DFT results

formula & symmetry & case & method & volume [Å³ per atom] & measured \\
\hline
Si5C3Ge2 & I-4m2 & -0.8% biaxial strain in the (001) plane & HISS & 13.6 & - \\
Ge5SSeTe3 & Cm & +2% biaxial strain in the (001) plane & optB86b-vdW & 25.8 & - \\
rhombohedral Mg$_{3}$Zn$_{2}$O$_{5}$ & #166 & under biaxial strain of -1.6% in the (0001) plane & rigid-ion Morse (force field) & 9.1 & - \\
cubic lithium astatide (LiAt) & #216 & - & HSE06 & 36.2 & - \\
Hf2Ta2CN3 & P4mm & - & PET-OMat-S (machine-learned potential) & 11.4 & - \\
trigonal PtSn$_{2}$S$_{3}$Se$_{3}$ & #156 & - & SCAN+rVV10 & 23.1 & - \\
monoclinic Hg$_{2}$Sn$_{2}$As$_{3}$Sb & #5 & - & BEEF-vdW & 32.2 & - \\
orthorhombic Ta$_{4}$GeSi$_{7}$ & #25 & - & BEEF-vdW & 14.9 & - \\
monoclinic Sn$_{2}$Pt$_{2}$S$_{7}$Te & #8 & - & MACE-MPA-0+D3(BJ) (machine-learned potential) & 22.2 & - \\
hexagonal disodium disulfide (NaS) & #187 & - & PET-MAD-S 1.6 (machine-learned potential) & 22.3 & NaS (R-3m): volume 26.23 Å³/atom (diffraction) \\
CdI2-type SiS2 & P-3m1 & at 1.5 GPa & r2SCAN+D3(BJ) & 17.4 & SiS2 (I-42d) at ambient pressure: volume 21.34 Å³/atom (diffraction) \\
monoclinic Sr$_{2}$Sn$_{4}$Te$_{5}$S & #12 & - & GGA-PBEsol & 31.6 & - \\